{"formula": "BaPt5In2", "sg": "Pnnm", "xc": "r²SCAN", "formation enthalpy [eV/atom]": -0.67}
{"formula": "Ga5Si", "sg": "P4/mmm", "xc": "r²SCAN", "computed band-gap energy [eV]": 0.00}
{"formula": "monoclinic MnHgCu3SbO6", "sg": "C2", "xc": "r²SCANh", "total magnetic moment per atom [Bohr magnetons per atom]": 0.00}
{"formula": "(4-3-11) rhombohedral Fe4Pb3O9 surface", "sg": "R-3", "xc": "r²SCAN+U", "remark": "perhaps lowered by a distortion", "surface energy γ [J/m²]": 0.71}
{"formula": "Mg2Sc2Se5", "sg": "C2/m", "xc": "r²SCAN+rVV10", "formation enthalpy [eV/atom]": -1.71}
{"formula": "monoclinic Zn3GeO5", "sg": "Cc", "xc": "r²SCAN", "formation enthalpy [eV/atom]": -1.62}
{"formula": "orthorhombic Ni2O3 (nickel(III) oxide)", "sg": "Fddd", "xc": "r²SCAN+U", "total magnetic moment per atom [Bohr magnetons per atom]": 0.00}
{"formula": "trigonal In2Ge2S3", "sg": "P3m1", "xc": "r²SCAN+rVV10", "computed band-gap energy [eV]": 0.00}
{"formula": "monoclinic Sn5C", "sg": "P2/m", "xc": "r²SCAN", "total magnetic moment per atom [Bohr magnetons per atom]": 0.00}
{"formula": "rock-salt cadmium selenide", "xc": "r²SCAN+rVV10", "total magnetic moment per atom [Bohr magnetons per atom]": 0.00}
{"formula": "trigonal AlScP", "sg": "P3m1", "xc": "r²SCAN+rVV10", "volume per atom [Å³/atom]": 21.1}
{"formula": "orthorhombic AlB3C3", "sg": "Pnma", "xc": "r²SCAN", "formation enthalpy [eV/atom]": -0.07}
{"formula": "orthorhombic Mg2Ag2SiO5", "sg": "Ama2", "xc": "r²SCAN", "computed band-gap energy [eV]": 0.67}
{"formula": "Hf3O4H4", "sg": "P21/m", "xc": "r²SCAN", "shear modulus μ [GPa]": 107, "Young modulus [GPa]": 272}
{"formula": "orthorhombic IrGa6MnCo4Sr12As6O18", "sg": "C222", "case": "double counting: following, bands: r2scan, kelvin: 600", "xc": "r²SCAN+DMFT at 600 K, paramagnetic", "paramagnetic DMFT band gap [eV]": 0.0, "DMFT persistent local moment [Bohr magnetons]": 2.08, "DMFT local moment μ_loc (instantaneous) [Bohr magnetons]": 2.96}
{"formula": "monoclinic Cu2RuCa3", "sg": "P2_1/m", "xc": "r²SCAN", "highest magnetic moment on any atom [Bohr magnetons]": 0.10, "spontaneous magnetization [T]": 0.00, "Fermi-level spin polarization magnitude [%]": 1, "energy advantage of parallel spin alignment over the best alternative arrangement [meV per magnetic atom]": 31}
{"formula": "orthorhombic Cs2SbH", "sg": "Cmcm", "xc": "r²SCAN+rVV10", "formation enthalpy [eV/atom]": -0.49}
{"formula": "triclinic BeMg3O4", "sg": "P1", "xc": "HSE06", "volume per atom [Å³/atom]": 8.8}
{"formula": "CsSrI3", "sg": "Cmcm", "case": "(001) surface", "xc": "r²SCAN", "surface energy γ [J/m²]": 0.19}
{"formula": "tetragonal Zn3Mn4Ba3As4Te4", "sg": "I-4m2", "xc": "r²SCAN+rVV10", "highest magnetic moment on any atom [Bohr magnetons]": 3.95, "spontaneous magnetization [T]": 0.00, "energy advantage of parallel spin alignment over the best alternative arrangement [meV per magnetic atom]": -437}
{"formula": "orthorhombic GaInS3", "sg": "Pnnm", "xc": "HSE06", "computed smallest valence-to-conduction band separation at the same k-point [eV]": 2.85, "experimental value": "GaInS3 (P61): band gap = 2.73 eV (imaging spectroscopic ellipsometry)"}
{"formula": "hexagonal Mn2Y2Te5", "sg": "P6_3/mmc", "xc": "r²SCAN+rVV10", "total magnetic moment per atom [Bohr magnetons per atom]": 0.00}
{"formula": "monoclinic SnMg4O5", "sg": "P2_1/c", "xc": "r²SCAN+rVV10", "formation enthalpy [eV/atom]": -2.67}
{"formula": "trigonal BiGaZnSe", "sg": "P3m1", "xc": "r²SCAN+D4", "total magnetic moment per atom [Bohr magnetons per atom]": 0.00}